r2SCAN gives Zr2CoNi (space group #38) (under uniaxial strain of -3% in the [001] direction) a unit-cell edge length a of 4.111 angstrom, a lattice parameter b of 3.281 angstrom, a lattice constant c of 9.615 angstrom, a density of 7.685 g/cc, an average nearest-neighbor distance of 2.635 angstrom and a minimum distance from Zr to its nearest neighbors of 2.632 angstrom.
HSE06 predicts that AgInTe2 (space group I-42d) (at 4 GPa) has a unit-cell edge length a of 6.351 angstrom, a lattice constant c of 12.50 angstrom, a density of 6.297 g/cc, an average nearest-neighbor distance of 2.728 angstrom, a minimum distance from Ag to its nearest neighbors of 2.720 angstrom and a maximum distance from Ag to its first-shell neighbors of 2.720 angstrom. Experiment gives AgInTe2 (I-42d) at ambient pressure a = 6.419, c = 12.58 Å. Experiment gives AgInTe2 (chalcopyrite, I-42d) at ambient pressure a density of 6.12 g/cm³ (X-ray).
r2SCAN gives W3Mo2 (space group #69) (under uniaxial strain of -0.75% in the [001] direction) a unit-cell edge length a of 3.170 angstrom, a lattice parameter b of 4.503 angstrom, a lattice constant c of 22.17 angstrom, a density of 15.61 g/cc, an average nearest-neighbor distance of 2.724 angstrom and a minimum distance from W to its nearest neighbors of 2.722 angstrom.
r2SCAN predicts that LaYNi2Ge4 (space group Amm2) has a unit-cell edge length a of 4.173 angstrom, a lattice parameter b of 4.217 angstrom, a lattice constant c of 16.76 angstrom, a density of 7.159 g/cc, an average nearest-neighbor distance of 2.544 angstrom and a minimum distance from La to its nearest neighbors of 3.171 angstrom.
r2SCAN predicts that Ge5Si4C (space group #44) (-1.5% isotropic strain within the (001) plane) has a unit-cell edge length a of 3.701 angstrom, a lattice parameter b of 3.745 angstrom, a lattice constant c of 27.14 angstrom, a density of 4.303 g/cc, an average nearest-neighbor distance of 2.273 angstrom and a minimum distance from Ge to its nearest neighbors of 2.166 angstrom.
r2SCAN gives Zr5Ru4Co (space group P4/mmm) (at 9 GPa) a unit-cell edge length a of 3.207 angstrom, a lattice constant c of 15.84 angstrom, a density of 9.369 g/cc, an average nearest-neighbor distance of 2.759 angstrom, a minimum distance from Zr to its nearest neighbors of 2.722 angstrom and a maximum distance from Zr to its first-shell neighbors of 3.207 angstrom.
r2SCAN predicts that ZrTi3Ge2 (space group #42) has a unit-cell edge length a of 5.166 angstrom, a lattice parameter b of 9.053 angstrom, a lattice constant c of 8.815 angstrom, a density of 6.124 g/cc, an average nearest-neighbor distance of 2.662 angstrom and a minimum distance from Ge to its nearest neighbors of 2.583 angstrom.
PBEsol predicts that Ir2Co2PtAl5 (space group #12) has a unit-cell edge length a of 13.21 angstrom, a lattice parameter b of 4.041 angstrom, a lattice constant c of 5.138 angstrom, a density of 10.75 g/cc, an average nearest-neighbor distance of 2.512 angstrom and a β (conventional cell) of 110.4 °.
r2SCAN gives Pd2Pt6In (space group #44) a unit-cell edge length a of 3.933 angstrom, a lattice parameter b of 8.432 angstrom, a lattice constant c of 8.443 angstrom, a density of 17.77 g/cc, an average nearest-neighbor distance of 2.785 angstrom and a minimum distance from In to its nearest neighbors of 2.787 angstrom.
PBEsol gives ZnNiO2 (space group #47) a unit-cell edge length a of 2.960 angstrom, a lattice parameter b of 2.967 angstrom, a lattice constant c of 4.197 angstrom, a density of 7.030 g/cc and an average nearest-neighbor distance of 2.096 angstrom.
r2SCAN predicts that scotlandite (lead sulfite) has a unit-cell edge length a of 4.506 angstrom, a lattice parameter b of 5.341 angstrom, a lattice constant c of 6.353 angstrom, a density of 6.490 g/cc, an average nearest-neighbor distance of 1.742 angstrom and a β (conventional cell) of 106.0 °. Experiment gives it a = 4.542, b = 5.333, c = 6.413 Å (single crystal, X-ray diffraction, on the paper's own axes) and a density of 6.37 g/cm³ (scotlandite, measured specific gravity).
r2SCAN predicts that TiCr2NbO8 (space group C222) (at 3 GPa) has a unit-cell edge length a of 5.364 angstrom, a lattice parameter b of 9.419 angstrom, a lattice constant c of 5.355 angstrom, a density of 4.576 g/cc, an average nearest-neighbor distance of 1.920 angstrom and a minimum distance from O to its nearest neighbors of 1.891 angstrom.
r2SCAN gives hcp titanium (-0.5% isotropic strain within the (11-20) plane) a unit-cell edge length a of 2.927 angstrom, a lattice constant c of 4.618 angstrom, a density of 4.618 g/cc, an average nearest-neighbor distance of 2.861 angstrom, a minimum distance from Ti to its nearest neighbors of 2.861 angstrom and a maximum distance from Ti to its first-shell neighbors of 2.948 angstrom. Experiment gives unstrained Ti (P63/mmc) a density of 4.5 g/cm³ (298 K). Experiment gives unstrained Ti (α, hexagonal, P63/mmc) a = 2.95 Å.
HSE06+D3 predicts that ZrP2O6H2 (space group P-3m1) (-1.6% biaxial strain in the (0001) plane) has a unit-cell edge length a of 5.356 angstrom, a lattice constant c of 5.658 angstrom, a density of 2.967 g/cc, an average nearest-neighbor distance of 1.516 angstrom, a minimum distance from P to its nearest neighbors of 1.391 angstrom and a maximum distance from P to its first-shell neighbors of 1.510 angstrom. In the lab, unstrained ZrP2O6H2 (P-3m1) shows a = 5.418, c = 5.579 Å (diffraction).
HSE06+D3 gives Hf3Br2Cl4 (space group #156) (-1.5% isotropic strain within the (0001) plane) a unit-cell edge length a of 3.305 angstrom, a lattice constant c of 20.82 angstrom, a density of 7.059 g/cc, an average nearest-neighbor distance of 2.599 angstrom, a minimum distance from Br to its nearest neighbors of 2.679 angstrom and a maximum distance from Br to its first-shell neighbors of 2.680 angstrom.
PBEsol gives Mn5Al (space group #65) a unit-cell edge length a of 3.880 angstrom, a lattice parameter b of 8.802 angstrom, a lattice constant c of 3.885 angstrom, a density of 7.551 g/cc and an average nearest-neighbor distance of 2.380 angstrom.
HSE06 gives Cd7STe6 (space group #160) a unit-cell edge length a of 4.573 angstrom, a lattice constant c of 78.48 angstrom, a density of 5.555 g/cc, an average nearest-neighbor distance of 2.775 angstrom, a minimum distance from S to its nearest neighbors of 2.553 angstrom and a maximum distance from S to its first-shell neighbors of 2.712 angstrom.
r2SCAN predicts that Ti2SiGe (space group #12) (-0.5% isotropic strain within the (100) plane) has a unit-cell edge length a of 8.469 angstrom, a lattice parameter b of 3.630 angstrom, a lattice constant c of 8.874 angstrom, a density of 5.366 g/cc, an average nearest-neighbor distance of 2.618 angstrom and a minimum distance from Ge to its nearest neighbors of 2.625 angstrom.
r2SCAN gives Nb3Ru4Ti (space group #139) a unit-cell edge length a of 4.331 angstrom, a lattice constant c of 13.18 angstrom, a density of 9.820 g/cc and an average nearest-neighbor distance of 2.687 angstrom.
PBEsol gives MnPtCoSn (space group F-43m) (at 4 GPa) a unit-cell edge length a of 6.133 angstrom, a density of 12.31 g/cc, an average nearest-neighbor distance of 2.656 angstrom and an average nearest-neighbor distance at the 8-coordinate Co site of 2.656 angstrom.
HSE06+D3 gives Xe (space group P63/mmc) (-3.6% biaxial strain in the (0001) plane) a unit-cell edge length a of 4.509 angstrom, a lattice constant c of 7.746 angstrom, a density of 3.197 g/cc, an average nearest-neighbor distance of 4.509 angstrom, a minimum distance from Xe to its nearest neighbors of 4.509 angstrom and a maximum distance from Xe to its first-shell neighbors of 4.667 angstrom. When Xe (P63/mmc) is measured, a = 4.34 Å (film, 26 K). When unstrained Xe (solid, Fm-3m) is measured, the density is 3.6 g/cm³.
r2SCAN predicts that In4AlP4As (space group I-4m2) has a unit-cell edge length a of 4.137 angstrom, a lattice constant c of 29.28 angstrom, a density of 4.539 g/cc and an average nearest-neighbor distance of 2.515 angstrom.
r²SCAN+D3(BJ) predicts that beta-V2O5 (space group P21/m) has a unit-cell edge length a of 6.257 angstrom, a lattice parameter b of 3.549 angstrom, a lattice constant c of 7.042 angstrom, a density of 3.863 g/cc, an average nearest-neighbor distance of 1.698 angstrom and a β (conventional cell) of 90.32 °. Experimentally, it has a = 7.102, b = 3.567, c = 6.274 Å (powder X-ray diffraction, on the paper's own axes). Experimentally, V2O5 (shcherbinaite, Pmmn) has a density of 3.36 g/cm³ (synthetic).
r2SCAN gives zinc telluride (space group #186) (+2% isotropic strain within the (0001) plane) a unit-cell edge length a of 4.401 angstrom, a lattice constant c of 14.02 angstrom, a density of 5.450 g/cc, an average nearest-neighbor distance of 2.654 angstrom, a minimum distance from Te to its nearest neighbors of 2.648 angstrom and a maximum distance from Te to its first-shell neighbors of 2.680 angstrom. As measured, unstrained ZnTe (zincblende, F-43m) has a density of 5.7 g/cm³.
r2SCAN predicts that Sr12Si3GeO4 (space group #6) (under uniaxial strain of +3% in the [001] direction) has a unit-cell edge length a of 7.075 angstrom, a lattice parameter b of 10.07 angstrom, a lattice constant c of 7.371 angstrom, a density of 4.022 g/cc, an average nearest-neighbor distance of 2.696 angstrom and a minimum distance from Sr to its nearest neighbors of 2.557 angstrom.
HSE06 gives Nb2Co2SiGe (space group P-4m2) a unit-cell edge length a of 3.960 angstrom, a lattice constant c of 5.600 angstrom, a density of 7.648 g/cc, an average nearest-neighbor distance of 2.420 angstrom, a minimum distance from Co to its nearest neighbors of 2.409 angstrom and a maximum distance from Co to its first-shell neighbors of 2.440 angstrom.
r2SCAN gives Nb3In (space group #223) a unit-cell edge length a of 5.307 angstrom, a density of 8.743 g/cc, an average nearest-neighbor distance of 2.732 angstrom, a minimum distance from In to its nearest neighbors of 2.967 angstrom and a maximum distance from In to its first-shell neighbors of 2.967 angstrom. When it is measured, a = 5.303 Å (experimental column of Table I).
HSE06 predicts that Ca2TiGeO6 (space group #87) has a unit-cell edge length a of 5.301 angstrom, a lattice constant c of 7.644 angstrom, a density of 4.586 g/cc and an average nearest-neighbor distance of 1.998 angstrom.
r2SCAN gives Ga5Al3As8 (space group #8) (at 4 GPa) a unit-cell edge length a of 26.82 angstrom, a lattice parameter b of 3.936 angstrom, a lattice constant c of 6.807 angstrom, a density of 4.916 g/cc, an average nearest-neighbor distance of 2.413 angstrom and a minimum distance from As to its nearest neighbors of 2.411 angstrom.
r2SCAN predicts that PtSn4-type IrSn4 has a unit-cell edge length a of 6.350 angstrom, a lattice parameter b of 11.61 angstrom, a lattice constant c of 6.304 angstrom, a density of 9.536 g/cc, an average nearest-neighbor distance of 2.761 angstrom and a minimum distance from Ir to its nearest neighbors of 2.761 angstrom.
r2SCAN gives Sr3Hg2P4 (space group #12) (+2% isotropic strain within the (010) plane) a unit-cell edge length a of 16.50 angstrom, a lattice parameter b of 4.339 angstrom, a lattice constant c of 6.953 angstrom, a density of 5.683 g/cc, an average nearest-neighbor distance of 2.712 angstrom and a minimum distance from P to its nearest neighbors of 2.241 angstrom.
PBEsol gives nickel molybdate (space group #63) (moments aligned in the same direction) a unit-cell edge length a of 5.638 angstrom, a lattice parameter b of 8.492 angstrom, a lattice constant c of 6.142 angstrom, a density of 4.939 g/cc and an average nearest-neighbor distance of 1.807 angstrom.